Calculated properties

Q: What does PET-OMAD-S (machine-learned potential) give for Cl7 Ga4 (R-3m)?
A: The formation energy is -0.93 eV per atom.

Q: What does DFT-PBE give for Al1 Ga5 N6 (P31m) ((0001) biaxial strain, ε = -0.75%)?
A: The calculated Eg is 2.12 eV.

Q: What does DFT-r2SCAN give for ScAuSi (P-6m2) (remark: doubtful: the average over energy may be far from the value at the Fermi level itself, and can even change the other way)?
A: The electronic density of states near the Fermi level (within about 0.2 eV) is 0.274 states/eV per atom.

Q: What does DFT-PBEsol give for Zr3O (P6322) (+1.5% biaxial strain in the (10-10) plane, other dimensions held)?
A: The energy relative to the unstrained structure is 7.309 meV per atom and the avg. in-plane stress (+ = tension) is 4.556 GPa.

Task: estimate the DFT-PBE result for tetragonal BaTiO3 (P4mm) (remark: without LO-TO splitting).
Answer: highest Γ-point phonon frequency 573 cm⁻¹
Measurements on BaTiO3 (P4mm) find a highest zone-centre phonon of 520 cm⁻¹ (tetragonal perovskite, powder, 300 K, Raman spectroscopy).

Q: What does r2SCAN+D3(BJ) give for Cd1 In2 O6 Sn1 (P-6m2)?
A: The formation energy is -1.53 eV per atom.

Task: estimate the PBE+D3(BJ) result for Re2 S1 Se3 (P3m1).
Answer: density 9.707 g/cc, average nearest-neighbor distance 2.482 Å, lattice parameter a 3.159 Å, lattice parameter c 12.69 Å and average Re-site bond length (6 nearest neighbors) 2.501 Å

Task: estimate the DFT-PBE result for Mn4 P8 Si1 (I41/a).
Answer: net spin moment 0.34 μ_B/atom

Q: What does DFT-PBE give for In1 Sn1 (R-3m) (remark: doubtful: it includes the strain energy of another functional's geometry)?
A: The E − E(C2/m) is 1.53 meV per atom.

Q: What does PET-OMat-S (machine-learned potential) give for B3 Ga1 P4 (P-43m)?
A: The K0 is 128 GPa.

Q: What does DFT-PBEsol give for CaPbZr2O6 (Amm2)?
A: The polycrystalline transverse sound velocity is 3.066 km s⁻¹ and the elastic Debye temperature θD is 424.9 K.

Q: What does DFT (LDA) give for Ga2 Pb2 Te5 (P-3m1) (remark: doubtful: it includes the strain energy of another functional's geometry)?
A: The formation energy is -0.19 eV per atom.

Q: What does PBE+D3(BJ) give for 2H-WSe2 (P63/mmc) (+3% biaxial strain in the (0001) plane)?
A: The energy relative to the unstrained structure is 24.16 meV per atom and the avg. in-plane stress (+ = tension) is 6.252 GPa.

Task: estimate the PET-MAD-S 1.6 (machine-learned potential) result for Sc3InN4 (R-3m).
Answer: mean atomic volume 11.6 Å3/atom

Q: What does PBE+D3(BJ) give for Mo3 S8 W1 (Imm2) ((010) biaxial strain, ε = -0.5%)?
A: The lattice parameter a is 3.134 Å, the unit cell dimension b is 24.21 Å, the lattice parameter c is 5.429 Å, the density is 5.872 g/cc, the average nearest-neighbor distance is 2.397 Å and the shortest S–neighbor distance in the first coordination shell is 2.396 Å.

Q: What does DFT-r2SCAN give for Ge1 Ni1 Pt5 Si5 (Pm)?
A: The formation energy is -0.52 eV per atom.